| formula | symmetry | observed | functional | theoretical bandgap [eV] |
|---|---|---|---|---|
| alpha-magnesium hydride | No. 136 | - | HSE | 4.84 |
| Ce₃Cr₂N₆ | No. 139 | - | r²SCAN | 0.00 |
| olivine-type LiScSiO₄ | - | - | HSE | 6.66 |
| LaLu₂Y₂S₅ | No. 139 | - | r²SCAN | 0.00 |
| SrIrAs | No. 198 | - | r²SCAN | 0.00 |
| Ca₂MnCrO₆ | No. 14 | - | r2SCAN+U | 0.52 |
| Fe₅CoB₂ | No. 38 | - | r²SCAN | 0.00 |
| RbCaFe₄As₄ | No. 123 | band gap 0 eV (a metal, no gap) | r²SCAN | 0.00 |
| CuMnTeI | No. 24 | - | HSE | 2.57 |
| UTcC₂ | No. 62 | - | r²SCAN | 0.00 |
| FeCo₆Cu | No. 225 | - | r²SCAN | 0.00 |
| Cs₂Pd₃Te₄ | No. 69 | - | HSE | 1.23 |